First-principles data

| formula | symmetry | case | functional | remark | result | experiment |
|---|---|---|---|---|---|---|
| K$_2$NaScF$_6$ | #123 | -0.8% biaxial strain in the (110) plane | LDA | - | calculated band gap E$_g$ 4.8 eV | - |
| Mn$_3$PtN | #166 | +3% biaxial strain in the (10-10) plane | PBEsol | - | V/N 11 Å^3/atom | unstrained Mn3PtN (Pm-3m): volume = 12.53 Å³/atom (diffraction) |
| B$_{12}$PbSn | #123 | - | LDA | doubtful | m$_e$* 0.26 m0 | - |
| Sc$_3$AlO$_6$ | #6 | - | PBE | doubtful: it includes the strain energy of another functional's geometry | formation energy -3.2 eV/atom | - |
| AlCu$_2$InO$_4$ | #164 | - | PBE+D3(BJ) | - | wavenumber of the lowest-lying optical phonon at the Brillouin zone centre (negative if imaginary) 37.77 cm-1 | - |
| H$_2$FeO$_2$ | - | sheet, +1% biaxial strain in its plane | HSE06 | - | net spin moment 0.8 μB/atom | - |
| rock salt lithium chloride | #225 | +3% biaxial strain in the (111) plane, other dimensions held | PBEsol | - | wavenumber of the lowest-lying optical phonon at the Brillouin zone centre (negative if imaginary) 168.9 cm-1; average high-frequency dielectric constant 3.002; polarization-averaged long-wavelength refractive index 1.733; Δn (n$_e$ − n$_o$) 0.000 | unstrained LiCl (NaCl type, Fm-3m): electronic permittivity = 2.7 (infrared reflectivity oscillator fit); unstrained LiCl (rocksalt, Fm-3m): refractive index = 1.66 (single crystal) |
| ZrTiMo2Si4 | Pmm2 | -2% uniaxial strain along [001] | r2SCAN | - | electronic density of states near the Fermi level (within about 0.2 eV) 0.510 states/eV per atom; σ (uniaxial, tension positive) -2.554 GPa | - |
| Mg3Hf2O7 | Cmc21 | +1.5% biaxial strain in the (001) plane | r2SCAN | - | distance from Hf to its farthest first-shell neighbor 2.147 angstrom; strain perpendicular to the (001) plane -0.852 % | - |
| CuGeSb$_2$Se$_5$ | #156 | - | rev-vdW-DF2 | - | theoretical density 6.112 g/cm³; nearest-neighbor distance averaged over all atoms 2.740 angstrom; a 3.949 angstrom; unit-cell edge length c 15.58 angstrom; average first-shell bond length around the Se site 2.800 angstrom | - |
| NaLaZr2O6 | Fm-3m | - | TPSS | doubtful | harmonic mean of the directional hole effective masses 1.466 m0 | - |
| ordered ZnS$_{0.75}$Se$_{0.25}$ | #156 | - | HSE06@PBE | - | calculated lowest direct bandgap 2.483 eV | - |